[HSE] rhombohedral Y2CI2 [R-3m]: computed band gap = 1.14 eV
[HSE] CaTiCl6 [P312]: computed band gap = 3.48 eV
[HSE] Na2SnS2 [Pnma]: computed band gap = 1.94 eV
[rev-vdW-DF2] vacancy-ordered double perovskite cesium hexabromostannate: computed band gap = 1.05 eV
[r2SCAN+rVV10] tetragonal ZrGeTe [I4/mmm]: computed band gap = 0.00 eV; vs experiment: ZrGeTe (tetragonal ZrSiS-type (PbFCl-type), P4/nmm): band gap = 0 eV (metallic, no gap)
[GGA-PBE] Co2P-type MnFeP: computed band gap = 0.00 eV
[GW (G₀W₀@r2SCAN)] monoclinic K2YInO4 [P2/m], start: r²SCAN: computed band gap = 4.71 eV
[HSE] Hg2TiO4 [Fddd]: computed band gap = 3.34 eV
[vdW-DF-cx] Hf2IBr6 [P-1]: computed band gap = 0.32 eV
[r²SCAN] monoclinic LiZnAlF6 [P2]: computed band gap = 6.19 eV
[HSE] cubic LuRhPo [F-43m]: computed band gap = 0.00 eV
[evGW0] Ag2MgF4 [I4/mmm]: computed band gap = 4.80 eV
[HSE] rhombohedral lead(II) arsenate [R-3m]: computed band gap = 4.27 eV
[HSE] delafossite copper aluminum oxide [R-3m]: computed band gap = 3.51 eV
[HSE] orthorhombic K3Cu3Se2S [Cmcm]: computed band gap = 2.55 eV
[HSE] rhombohedral LuBN2 [R-3m]: computed band gap = 3.94 eV
[optB86b-vdW] hexagonal molybdenum diselenide [P-62c]: computed band gap = 1.09 eV; vs experiment: MoSe2 (P63/mmc): band gap = 1.1 eV (indirect)
[HSE] monoclinic calcium orthovanadate [C2/m]: computed band gap = 5.13 eV; vs experiment: Ca3V2O8 (R3c): optical gap = 3.5 eV (fundamental absorption boundary, optical absorption)
[HSE] cubic Ba2BiScO6 [Fm-3m]: computed band gap = 3.55 eV
[r²SCAN] Y2AcPd [Pnma]: computed band gap = 0.00 eV
[HSE] trigonal Sr2ThP2 [P-3m1]: computed band gap = 0.00 eV
[HSE] trigonal thallium selenite [P-3m1]: computed band gap = 3.17 eV
[GGA-PBEsol] cubic Ba3Ir4Sb4 [I-43m]: computed band gap = 0.00 eV
[HSE] monoclinic bismuth orthoborate [Cc]: computed band gap = 4.69 eV
[HSE] hexagonal BiCuTe2 [P63mc]: computed band gap = 1.02 eV
[DD-r2SCANH with spin-orbit coupling] CuBe2O2F [R-3m]: computed band gap = 4.29 eV
[HSE] trigonal Ba3Si6O12N2 [P-3]: computed band gap = 6.35 eV; vs experiment: optical gap = 5.25 eV (powder, Tauc plot with exponent 1/2, diffuse reflectance)
[GGA-PBE] hexagonal LaPd2 [P6/mmm]: computed band gap = 0.00 eV
[evGW0] orthorhombic Ca2(PO4)I [Pbcm]: computed band gap = 7.02 eV
[HSE] rhombohedral Ac3SbS3 [R3c]: computed band gap = 1.28 eV
[HSE] alpha-germanium selenide [Pnma]: computed band gap = 1.11 eV; vs experiment: band gap = 1.1 eV (orthorhombic, indirect)
[r²SCAN] Ru2Os10B15 [Cmcm]: computed band gap = 0.00 eV